Calculated properties

tetragonal TaNb₂Co₃ (P4/mmm, no. 123), vanadium on the Nb site, 1/8 substitution | r²SCAN | DOS near E_F (about ±0.4 eV): 0.491 states/eV per atom | spin polarization near E_F: 46.38 % | total magnetic moment per cell: 22.31 μ_B | largest local spin magnetic moment μ_spin: 1.678 μ_B
orthorhombic Ga₂InP₂As (Imm2, no. 44), (0 1 0)-oriented surface, d_slab = 18.0 Å | LDA (remark: doubtful: it includes the strain energy of another functional's geometry) | E_surf: 0.95 J m-2
trigonal Cd₂SeTe (P3m1, no. 156), (11-20)-oriented surface, d_slab = 4.5 Å | HSE06@PBE | ionization energy: 6.24 eV
rucklidgeite (PbBi₂Te₄), ultrathin sheet, 2-layer slab | rev-vdW-DF2 | mean distance to the closest neighbouring atom: 3.145 Å | thickness t measured between outermost atomic centres: 25.48 Å | mean layer spacing: 14.11 Å
monoclinic BiSbTe₃ (C2/m, no. 12), ultrathin sheet, 2-layer slab | r2SCAN+rVV10 | ionization energy: 4.91 eV
B2 MnPd, (1 1 0)-oriented surface, d_slab = 17.4 Å | GGA-PBEsol (remark: not the ground state) | magnetic moment per atom: 2.22 μ_B/atom
Na3Li3Sb2 (P3m1), (11-20) surface, 12.7 Å film | GGA-PBE | electron affinity χ: 2.81 eV
monoclinic ScInGa₂B₄N₈ (C2, no. 5) | GGA-PBEsol | density ρ: 5.374 g/cm3 | mean distance to the closest neighbouring atom: 1.703 Å | a: 6.154 Å | b lattice parameter: 7.445 Å | cell length c: 6.131 Å | β angle of the conventional unit cell: 90.03 deg
tetragonal Zr₂As₃Se (P4mm, no. 99) | GGA-PBE | a: 3.814 Å | cell length c: 8.131 Å
monoclinic Ge₃SnSi₂N₈ (C2, no. 5) | WC (remark: doubtful: it includes the strain energy of another functional's geometry) | ΔE_f: -0.37 eV atom⁻¹
GaSe (C2/m) | LDA | orientationally averaged effective hole mass (harmonic average): 0.283 m_0; vs measured: GaSe (phase not stated): hole mass 0.5 m_e (density-of-states, approximate value, p-type, Hall constant)
monoclinic Sb₂SSeI₂ (P2₁/m, no. 11), Pb on the Sb site (5-fold site), 12.5% Pb doping | PBE+D3(BJ) | a: 8.630 Å | b lattice parameter: 4.066 Å | cell length c: 10.27 Å | mean distance between the dopant and its 5 nearest neighbours: 3.095 Å | volume change per atom: 0.599 %
trigonal W₃Mo₂C₂P₃ (P3m1, no. 156) | SCAN | DOS near E_F (about ±0.4 eV): 0.358 states/eV per atom
Al4GaAs5 (Cm) | GGA-PBEsol | CBM effective mass: 0.09 m_0
monoclinic In₂Al₃B₃N₈ (Pm, no. 6) | PET-OMAD-S (machine-learned potential) | highest phonon frequency at q = 0 for the cell used in the calculation: 1094 cm-1
In8Sb3PAs4 (R3m) | GGA-PBEsol | density ρ: 5.546 g/cm3 | mean distance to the closest neighbouring atom: 2.650 Å | a: 8.807 Å | cell length c: 21.59 Å | average distance d_avg from P to the 4 nearest atoms: 2.603 Å | average distance d_avg from Sb to the 4 nearest atoms: 2.774 Å
Cs3RbO4 (C2) | GGA-PBEsol | ΔE_f: -1.12 eV atom⁻¹
ST12 germanium, Si at a substitutional site (site 1 of 2), 1/24 substitution | PET-OMAD-S (machine-learned potential) | substitution energy: 0.18 eV
orthorhombic nickel monosilicide (Pnma, no. 62), (1 0 0)-oriented surface, d_slab = 15.3 Å | SevenNet-0 (machine-learned potential) | E_surf: 1.68 J m-2
trigonal ZrSeTe (P3m1, no. 156), ultrathin sheet, 2-layer slab | rev-vdW-DF2 | DOS near E_F (about ±0.2 eV): 0.257 states/eV per atom
monoclinic BaSrCa₄F₁₂ (C2/m, no. 12) | r²SCAN | calculated energy gap: 7.46 eV
SnPtS4 (C2/m), sheet, 1 layer | MS2 (remark: doubtful: it includes the strain energy of another functional's geometry) | ΔE_f: -0.44 eV atom⁻¹
B2 rhodium aluminide, (1 1 0)-oriented surface, d_slab = 8.5 Å | GGA-PBE | mean distance to the closest neighbouring atom: 2.562 Å | film thickness measured between the outermost atomic centers: 6.488 Å | minimum atomic pair distance r_min: 2.522 Å
tetragonal RuCuAl₄ (I422, no. 97) | LDA | DOS near E_F (about ±0.4 eV): 0.479 states/eV per atom
In2AlNAs2 (Imm2) | r²SCAN | a: 3.828 Å | b lattice parameter: 4.046 Å | cell length c: 16.42 Å
monoclinic Ru₂Ir (C2/m, no. 12) | r2SCAN+SOC | calculated energy gap: 0.00 eV
scheelite-type silver perrhenate | GGA-PBE | ΔE_f: -1.23 eV atom⁻¹; vs measured: formation enthalpy -735.8 kJ/mol, or -1.271 eV/atom (evaluated thermochemical data)
ZrSSe (C2/m), sheet, 1 layer | r2SCAN+D3(BJ) (remark: doubtful) | orientationally averaged effective hole mass (harmonic average): 0.234 m_0
CuAu-ordered Ga2AsSb (P-4m2), neutral Ga vacancy, 32-atom cell, from the pure elements | PET-MAD-S 1.6 (machine-learned potential) | ΔE_f: 2.45 eV
tetragonal BaSr₂Sc₂S₆ (I4mm, no. 107) | GGA-PBE | orientationally averaged effective hole mass (harmonic average): 0.590 m_0
rhombohedral calcium nitride fluoride (R-3m, no. 166), (11-20)-oriented surface, d_slab = 5.3 Å | HSE06@PBE | electron affinity χ: 2.19 eV
Zr4C3N (R-3m), neutral O interstitial, 32-atom cell | GGA-PBE | DOS near E_F (about ±0.4 eV): 0.198 states/eV per atom